Direct gap: theory against experiment

Cu4TiSe4 (P-43m)
- calculated, PBE: 1.33 eV
- calculated, HSE06: 2.28 eV
- calculated, r2SCAN: 1.54 eV
- expt.: 1.35 eV (smallest direct gap, cubic, Cu-disordered, powder, UV-Vis spectrophotometry)

defect chalcopyrite CdIn2Te4
- calculated, LDA: 0.75 eV
- calculated, GW (G0W0 from r2SCAN): 1.87 eV
- calculated, PBEsol: 0.78 eV
- expt.: 1.25 eV (smallest direct gap, 293 K, unpolarized, optical absorption)

TeO2 (P43212)
- calculated, PBEsol: 2.93 eV
- calculated, LDA: 2.82 eV
- calculated, r2SCAN+D4: 3.37 eV
- expt.: 3.79 eV (smallest direct gap, alpha-TeO2 (paratellurite), powder, diffuse reflectance spectroscopy)

SrSe (Fm-3m)
- calculated, r2SCAN: 3.27 eV
- calculated, PBEsol: 2.56 eV
- calculated, LDA: 2.48 eV
- expt.: 4.47 eV (smallest direct gap, NaCl structure, 2 K, at X)

β-FeSi2
- calculated, r2SCAN: 1.02 eV
- calculated, GW (G0W0 from r2SCAN): 1.20 eV
- calculated, PBE: 0.75 eV
- expt.: 0.89 eV (smallest direct gap, β, 85 K, optical measurements)
- expt.: 0.85 eV (smallest direct gap, beta, optical)
- expt.: 0.87 eV (smallest direct gap, β, 77 K, optical measurements)

CuNbO3 (C2/m)
- calculated, GW (G0W0 from r2SCAN): 2.43 eV
- calculated, r2SCAN: 1.27 eV
- calculated, mBJ: 0.71 eV
- expt.: 2.09 eV (smallest direct gap, powder, diffuse reflectance)

α-Ga2O3 (R-3c)
- calculated, PBE: 2.67 eV
- calculated, LDA: 2.95 eV
- calculated, GW (G0W0 from PBE): 4.75 eV
- expt.: 5.3 eV (smallest direct gap, α (corundum))

KV3O8 (P21/m)
- calculated, HSE06: 3.62 eV
- calculated, GW (G0W0 from r2SCAN): 3.80 eV
- calculated, r2SCAN: 2.47 eV
- expt.: 2.23 eV (smallest direct gap, powder, diffuse reflectance)

cubic BaZrO3
- calculated, PBE0: 5.72 eV
- calculated, GW (G0W0 from r2SCAN): 5.47 eV
- calculated, mBJ: 4.42 eV
- expt.: 4.89 eV (smallest direct gap, cubic perovskite, UV-visible transmittance)
- expt.: 5.3 eV (smallest direct gap, cubic perovskite, Gamma-Gamma)

Sb2Se3 (Pnma)
- calculated, PBE: 0.84 eV
- calculated, LDA: 0.75 eV
- calculated, HSE06: 1.28 eV
- expt.: 1.17 eV (smallest direct gap, orthorhombic, 298 K)
- expt.: 1.22 eV (smallest direct gap)

beta-GaSe (P63/mmc)
- calculated, GW (G0W0 from HSE06): 2.43 eV
- calculated, PBE0: 2.47 eV
- calculated, HSE06: 1.76 eV
- expt.: 1.97 eV (smallest direct gap, powder, diffuse reflectance)

monoclinic MnV2O6
- calculated, r2SCAN: 1.04 eV
- calculated, HSE06: 2.11 eV
- calculated, GW (G0W0 from r2SCAN): 2.05 eV
- expt.: 1.44 eV (smallest direct gap, powder, diffuse reflectance)

LaWN3 (R3c)
- calculated, HSE06: 2.27 eV
- calculated, r2SCAN: 1.69 eV
- calculated, PBEsol: 1.19 eV
- expt.: 2.2 eV (smallest direct gap, powder)

Bi2Te3 (R-3m)
- calculated, LDA: 0.18 eV
- calculated, GW (G0W0 from PBEsol): 0.46 eV
- calculated, r2SCAN: 0.46 eV
- expt.: 0.18 eV (smallest direct gap)

alpha-NiMoO4 (C2/m)
- calculated, HSE06: 4.09 eV
- calculated, r2SCAN+U+rVV10: 3.15 eV
- calculated, r2SCAN: 2.48 eV
- expt.: 2.99 eV (smallest direct gap, single crystal, 295 K, optical absorption)

α-SnSe
- calculated, r2SCAN: 1.15 eV
- calculated, GW (G0W0 from PBEsol): 0.93 eV
- calculated, mBJ: 1.06 eV
- expt.: 1.3 eV (smallest direct gap)
- expt.: 1.2 eV (smallest direct gap, orthorhombic, 300 K)
- expt.: 1.06 eV (smallest direct gap, orthorhombic layered, single crystal, 300 K, spectroscopic ellipsometry)
- expt.: 1.07 eV (smallest direct gap, orthorhombic (GeS-type, Pnma), single crystal, 20 K, photoreflectance)